Calculated properties

We ran PBEsol+D3(BJ) on beta-acetonitrile (C2H3N) (Cmc21) and found that its average volume per atom is 9.0 Å³ per atom. As measured, it has a volume of 10.74 Å³/atom (206 K, diffraction).
We ran GAM on In3B2As5 (Imm2) (+1.5% biaxial strain in the (100) plane) and found that its average volume per atom is 23.3 Å³ per atom.
We ran r2SCAN meta-GGA on Ni6SnSr2 (C2/m) and found that its average volume per atom is 16.8 Å³ per atom.
We ran SevenNet-l3i5 (machine-learned potential) on CoNiAg2 (P-6m2) and found that its average volume per atom is 14.7 Å³ per atom.
We ran MACE-MPA-0 (machine-learned potential) on CuNiSiSr (P63mc) (+0.8% [11-20] uniaxial strain) and found that its average volume per atom is 19.5 Å³ per atom.
We ran r2SCAN meta-GGA on AcCoO6Ru (P312) and found that its average volume per atom is 13.1 Å³ per atom.
When Zn3Cd3Se5Te (C2/m) is calculated with GGA-PBEsol, the average volume per atom is 21.8 Å³ per atom.
When C8H10N2 (P21/c) is calculated with HSE06+D3(BJ), the average volume per atom is 8.9 Å³ per atom. In the lab, it shows a volume of 9.35 Å³/atom (295 K, diffraction).
When WMoS4 (Cm) is calculated with rev-vdW-DF2, the average volume per atom is 17.9 Å³ per atom.
We ran MEAM (force field) on cubic AlPt3 (biaxial ε∥ = +2%, (111) plane) and found that its average volume per atom is 14.8 Å³ per atom.
We ran LAK on Ag7In (Pmmm) and found that its average volume per atom is 20.0 Å³ per atom.
When FePTa4 (P4/mcc) (biaxial ε∥ = +2.4%, (001) plane) is calculated with r2SCAN meta-GGA, the average volume per atom is 16.1 Å³ per atom.
We ran GGA-PBEsol on Hf5Rh (C2/m) and found that its average volume per atom is 19.7 Å³ per atom.
We ran MACE-MPA-0 (machine-learned potential) on wolframite-type MnMoO4 (biaxial ε∥ = -2.25%, (001) plane) and found that its average volume per atom is 11.8 Å³ per atom. Experimentally, unstrained MnMoO4 (C2/m) has a volume of 14.23 Å³/atom (diffraction).
When PdBi2F12 (P-1) is calculated with r2SCAN+rVV10, the average volume per atom is 12.8 Å³ per atom.
When CoGe4 (P3121) is calculated with GGA-PBEsol, the average volume per atom is 15.9 Å³ per atom.